Simulation summary

As measured, AgNbO3 (Pbcm) has a volume of 12.15 Å³/atom (292 K, diffraction). Calculations on rhombohedral silver niobium oxide AgNbO3 (space group R-3, No. 148) with DFT-r2SCAN yield a mean atomic volume of 14 Å³/atom.
Calculations on KSbBr4 (space group P2/c) with an independent-particle absorption spectrum (r²SCAN+rVV10, shifted to HSE06's gap) yield an optical anisotropy Δn (589 nm) of 0.136, a 589 nm refractive index of 2.22 and a calculated energy of the absorption threshold above the fundamental gap of 0.17 eV.